First-principles data

According to PET-OMat-S (machine-learned potential), monoclinic NiTi has a formation energy from the elements of -0.40 eV/atom. In the lab, NiTi (Pm-3m) shows a formation enthalpy of -62.19 kJ/mol (solution calorimetry in liquid Al).
At the LDA level, cubic BaNbO3 (remark: doubtful: it includes the strain energy of another functional's geometry) shows a formation energy from the elements of -3.25 eV/atom.
According to GGA-PBEsol, Zn2SnPbPBi2Sb (No. 1) (periodic 1/1 multilayer) has a formation energy from the elements of 0.08 eV/atom.
According to LDA, AuAlZn (No. 129) (periodic 1/1 multilayer) (remark: doubtful: it includes the strain energy of another functional's geometry) has a formation energy from the elements of -0.19 eV/atom.
According to HSE, HfZrNi2Si2Ge2 (No. 6) (periodic 2/2 multilayer) has a formation energy from the elements of -0.62 eV/atom.
At the MACE-MPA-0 (machine-learned potential) level, Ti3Pb (No. 223) shows a formation energy from the elements of -0.08 eV/atom.
According to PET-OMAD-S (machine-learned potential), Ca2Al2Ga2SnGe (No. 35) (periodic 2/2 multilayer) has a formation energy from the elements of -0.31 eV/atom.
According to r²SCAN, yttrium platinum borocarbide (No. 139) has a formation energy from the elements of -0.72 eV/atom.